Computed values

RhCuCs3O5 [C2/m, No. 12] by PBEsol -> ΔEf -1.07 eV per atom
Ca3NpN4 [I4/mmm] by r2SCAN -> calculated minimum direct energy gap 1.46 eV
YSbTe [P4/nmm, No. 129] by r2SCAN -> ΔEf -1.29 eV per atom
WCu2O4 [Fmm2, No. 42] by r2SCAN -> calculated minimum direct energy gap 0.42 eV [lab value: WCu2O4 (P1): band gap 1.97 eV (powder, diffuse reflectance)]
CaO2 [C2/c, No. 15] by r2SCAN+rVV10 -> incompressibility 107 GPa
inverse spinel MnCo2O4 [Imma, No. 74] by r2SCAN+U (remark: the magnetic order is undecided) -> net magnetization 0.00 μB/atom [lab value: MnCo2O4 (spinel, Fd-3m): saturation moment per atom 0.0057 μB]
Al2BiAsO6 [P-1, No. 2] by r2SCAN+rVV10 -> net magnetization 0.00 μB/atom
LiMgRuSn [F-43m] by r2SCAN -> net magnetization 0.00 μB/atom
AuAg2Cl4 [Cmmm, No. 65] by r2SCAN+rVV10 -> ΔEf -0.55 eV per atom
B8Se6S9 [P63/m, No. 176] by HSE06+D3 -> ΔEf -0.30 eV per atom
Cu4NaS4 [C2/m, No. 12] by r2SCAN -> volume 18.6 Å3/atom
half-Heusler MgLiSb [F-43m, No. 216] by PBE -> calculated minimum direct energy gap 1.69 eV
ordered NaZnAs0.5P0.5 [P4mm, No. 99] by r2SCANh -> volume 19.4 Å3/atom
AcCo2Ge2 [I4/mmm] by r2SCAN -> site magnetic moment (max.) 1.16 μ_B, spontaneous magnetization 0.00 T, magnitude of the spin polarization at the Fermi level 0.0 %, lowest energy among non-FM spin configurations, referenced to FM -16 meV per magnetic atom
SnCd2Se4 [I-4, No. 82] by r2SCAN+rVV10 -> volume 28.2 Å3/atom
VNbP [Pnma, No. 62] by r2SCAN -> volume 13.9 Å3/atom
CsAlTe2 [I4/mcm] by r2SCAN+rVV10 -> net magnetization 0.00 μB/atom
CdAl4Sb4S [R3m] by r2SCAN+rVV10 -> D_calc 4.33 g/cc, decomposition energy ΔEd (compound minus competing phases) 17 meV per atom, E_coh per atom 3.42 eV per atom
MnFeO5As [C2/c, No. 15] by PBE+U -> site magnetic moment (max.) 4.23 μ_B, spontaneous magnetization 0.00 T, lowest energy among non-FM spin configurations, referenced to FM -100 meV per magnetic atom
Pt3La [R-3m, No. 166] by PBE -> volume 19.7 Å3/atom [lab value: Pt3La (Pm-3m): volume 16.91 Å³/atom (diffraction)]
Mn2GeO4 [Fd-3m, No. 227] by r2SCAN -> site magnetic moment (max.) 4.15 μ_B, spontaneous magnetization 0.00 T, lowest energy among non-FM spin configurations, referenced to FM -83 meV per magnetic atom
Pb11Ba5F32 [Pm, No. 6] by PBE0 -> ΔEf -2.91 eV per atom
ZnPd6Pm [Fm-3m, No. 225] by r2SCAN -> volume 16.3 Å3/atom
half-Heusler IrTiSb by r2SCAN -> ΔEf -0.94 eV per atom